According to rev-vdW-DF2, 1T-molybdenum(IV) telluride (P-3m1, No. 164) has a volume of 25.4 A^3/atom. In the lab, MoTe2 (P63/mmc) shows a volume of 24.96 Å³/atom (diffraction). According to Stillinger-Weber (force field), monoclinic Cd4SSe3 (Cm, No. 8) (uniaxial strain ∥ [010]: +1%) has a volume of 27.1 A^3/atom. According to DFT (PBE), orthorhombic HfTi2NbN4 (Pmm2, No. 25) has a mean density of states in a window of roughly ±0.2 eV centred on EF of 0.402 states/eV per atom. At the PET-MAD-S 1.6 (machine-learned potential) level, Cd3F2Br4 (I4/mmm) shows a ΔEf of -1.44 eV atom⁻¹. At the HSE06@PBE level, monoclinic Ag2GaAlO4 (C2/m, No. 12) shows a calculated smallest valence-to-conduction band gap at the same k-point of 2.719 eV. According to MACE-MPA-0 (machine-learned potential), rhombohedral Cd2Zn3S3Se2 (R3m, No. 160) has a K0 of 55 GPa. According to r²SCAN+D4, tetragonal TlNa2AgO2 (I4mm, No. 107) has a mh* (harmonic average over directions) of 0.493 m_0. At the DFT (PBEsol) level, HfZr3S8 (I-42m) (at 0.5 GPa) shows a volume of 20.0 A^3/atom. At the DFT (PBE) level, Cs3RbF4 (Cmmm) shows a ΔEf of -2.63 eV atom⁻¹. According to MACE-MPA-0+D3(BJ) (machine-learned potential), orthorhombic TiYAl2O6 (Imm2, No. 44) (remark: without LO-TO splitting) has an ω_max(Γ) of 781 cm^-1. According to DFT (PBE), trigonal InBSb2 (P3m1, No. 156) (remark: without LO-TO splitting) has an ω_max(Γ) of 486 cm^-1. At the MACE-MPA-0 (machine-learned potential) level, cubic MnGa4 (Im-3m, No. 229) shows a volume of 17.9 A^3/atom. At the DFT (r2SCAN) level, Sb2Os2O7 (Fd-3m) shows a ΔEf of -1.09 eV atom⁻¹. According to DFT (PBEsol), orthorhombic Ga3PAs2 (Imm2, No. 44) (remark: without LO-TO splitting) has an ω_max(Γ) of 354 cm^-1. At the DFT (PBE) level, trigonal LaAlSc2O6 (P-3m1, No. 164) shows a ΔEf of -3.04 eV atom⁻¹. According to DFT (LDA), B2 LuAu (Pm-3m, No. 221) has a mean density of states in a window of roughly ±0.2 eV centred on EF of 0.487 states/eV per atom and a mean carrier speed at the Fermi energy of 7.065 10⁵ m/s. According to PBE+D3(BJ), trigonal GaAlSeS (P3m1, No. 156) has a lowest zone-center optical phonon frequency (negative if imaginary) of 23.33 cm^-1, a mean electronic dielectric constant ε∞ of 6.733 and a n_avg (long-wavelength limit, mean over directions) of 2.595. At the PBEsol+D3(BJ) level, Li5NCl2 (R-3m) (+1.5% uniaxial strain along [1-100]) shows a volume of 12.6 A^3/atom. According to DFT (PBE), rhombohedral YAl3O6 (R3, No. 146) (remark: doubtful) has a mh* (harmonic average over directions) of 1.070 m_0. At the SevenNet-0 (machine-learned potential) level, α-tungsten diphosphide ((010) plane strained biaxially by +1%) shows an E_strained − E_unstrained of 2.157 meV/atom and a ⟨σ∥⟩ (tension positive) of 2.242 GPa. According to GFN1-xTB (tight binding), orthorhombic W3MoSe8 (Pmm2, No. 25) ((010) plane strained biaxially by +1.5%) has a mh* (harmonic average over directions) of 0.673 m_0, an E_strained − E_unstrained of 5.031 meV/atom and a ⟨σ∥⟩ (tension positive) of 2.722 GPa. According to WC, LaNbO4 (P-4m2) has an effective mass of electrons of 0.64 m_0. According to DFT (LDA), cubic caesium lead triiodide (Pm-3m, No. 221) has an effective mass of electrons of 0.13 m_0. According to DFT (r2SCAN), rhombohedral Ti4Pt3NiGe4 (R3m, No. 160) ((0001) biaxial strain, ε∥ = +3%, ε⊥ = 0) has a mh* (harmonic average over directions) of 0.655 m_0, an E_strained − E_unstrained of 33.01 meV/atom and a ⟨σ∥⟩ (tension positive) of 9.971 GPa. At the CHGNet 0.3.0 (machine-learned potential) level, orthorhombic GeSc2Se2Te2 (Imm2, No. 44) shows a volume of 26.9 A^3/atom. At the DFT (PBEsol) level, rhombohedral MgNiO2 (R-3m, No. 166) ((0001) plane strained biaxially by +2.4%) (remark: doubtful) shows a mh* (harmonic average over directions) of 3.784 m_0. According to DFT (PBEsol), trigonal CdZnS2 (P3m1, No. 156) has an elastic stiffness constant C33 of 128.6 GPa, an elastic stiffness constant C44 of 19.72 GPa, a Hill-averaged Poisson ratio of 0.346, a polycrystalline longitudinal elastic wave velocity vl of 4.633 km/s, a polycrystalline transverse sound velocity of 2.248 km/s and a θD from the mean sound velocity of 268.8 K. At the WC level, tetragonal ZrNbCN (P4/mmm, No. 123) shows a mean density of states in a window of roughly ±0.2 eV centred on EF of 0.360 states/eV per atom and a mean carrier speed at the Fermi energy of 7.810 10⁵ m/s. According to DFT (PBEsol), cubic Sr2HfTiO6 (Fm-3m, No. 225) ((001) plane strained biaxially by +1%) has a volume of 13.0 A^3/atom. At the DFT (r2SCAN) level, rhombohedral NaAuC2N2 (R-3, No. 148) (at 2.5 GPa) shows a volume change of -8.595 %. According to DFT (r2SCAN), trigonal InBPAs (P3m1, No. 156) ((10-10) biaxial strain, ε∥ = +1.6%, ε⊥ = 0) has a mean density of states in a window of roughly ±0.2 eV centred on EF of 0.035 states/eV per atom. At the MS2 level, orthorhombic PbAl2 (Immm, No. 71) shows a mean density of states in a window of roughly ±0.2 eV centred on EF of 0.474 states/eV per atom and a mean carrier speed at the Fermi energy of 12.38 10⁵ m/s.